Calculated properties

At the DFT-PBEsol level, FrCrSe2 (space group R3m) shows a highest spin magnetic moment among all atomic sites of 3.015 μB.
At the DFT-PBEsol level, Mg6Si2N (space group No. 225) shows a density of electronic states g(E) within roughly 0.2 eV on either side of the Fermi level of 0.407 states/eV per atom, a Hill shear modulus of 40.82 GPa, an E_Hill of 101.5 GPa, a C11 of 104.0 GPa, a C12 of 46.88 GPa and a C44 of 51.85 GPa.
At the DFT-PBEsol level, a (110)-oriented surface of L21 HfPd2Al (slab thickness = 4.5 Å) shows a surface energy σ of 1.7 J/m².
According to DFT (r2SCAN), Nb substituting for Te in NaMgLaTeO6 (space group P21/m) (1 in 4) has an optical reflectivity at a wavelength of 589 nm of 9.005 %, a n at 589 nm of 1.857, a k (589 nm) of 0.027, a n at 193 nm of 1.982 and a k (193 nm) of 0.590.
At the HSE06@PBE level, ordered Ga0.8Al0.2As (space group No. 119) shows a computed largest gap near E_F of 1.456 eV and a computed energy gap between occupied and unoccupied states of 1.456 eV. Experiment gives Ga0.8Al0.2As (alloy, F-43m) a band gap of 1.7 eV (film, host layers of quantum well solar cell).
At the B3PW91 level, the point defect Vac_Al^{0} (4-fold site) in Mg2InAl3O8 (space group No. 12) (28-atom host supercell) shows a computed largest gap near E_F of 2.368 eV, a computed energy gap between occupied and unoccupied states of 0.000 eV, a net spin magnetisation per cell of 3 μB and a highest spin magnetic moment among all atomic sites of 0.712 μB.
At the PBEsol+DMFT level, a (101)-oriented surface of Mn2FeAl3 (space group No. 123) (slab thickness = 10.8 Å) shows a largest persistent d-electron local moment in the paramagnet of 3.599 μB and a max. instantaneous d moment of 3.727 μB.
According to DFT-PBEsol, rock salt niobium(IV) carbide (space group No. 225) has a V/N of 11 Å3/atom. Experiment gives it a volume of 11.16 Å³/atom (diffraction).
According to DFT-PBEsol, a (11-20)-oriented surface of Ca2Cu2PAs (space group No. 187) (slab thickness = 4.1 Å) has an E_vac − E_VBM of 3.9 eV.
At the hybrid DFT (HSE06) level, Ba2Se3 (space group No. 109) shows a V/N of 32 Å3/atom.
At the rev-vdW-DF2 level, CaPS3 (space group No. 12) shows a formation energy from the elements of -1.1 eV per atom.
According to hybrid DFT (HSE06), Ti5Pt4Pd (space group No. 123) has a computed energy gap of 0.0 eV.
At the DFT (LDA) level, Sn substituting for Sc in rock-salt ScS (space group Fm-3m) (1 in 16) (remark: doubtful: it includes the strain energy of another functional's geometry) shows a substitution energy of 4.9 eV.
According to DFT (r2SCAN), the (11-20) surface of 2H-YCuO2 (space group P63/mmc) (3.5 Å film) has a surface energy σ of 0.9 J/m².
At the hybrid DFT (HSE06) level, Sc2InF7 (space group No. 65) shows a median ħω of optical transitions of 10.02 eV.
According to r2SCAN+rVV10, the (010) surface of PbCdOCl2 (space group P21/c) (6.0 Å film) has a CBM depth below vacuum of 3.2 eV.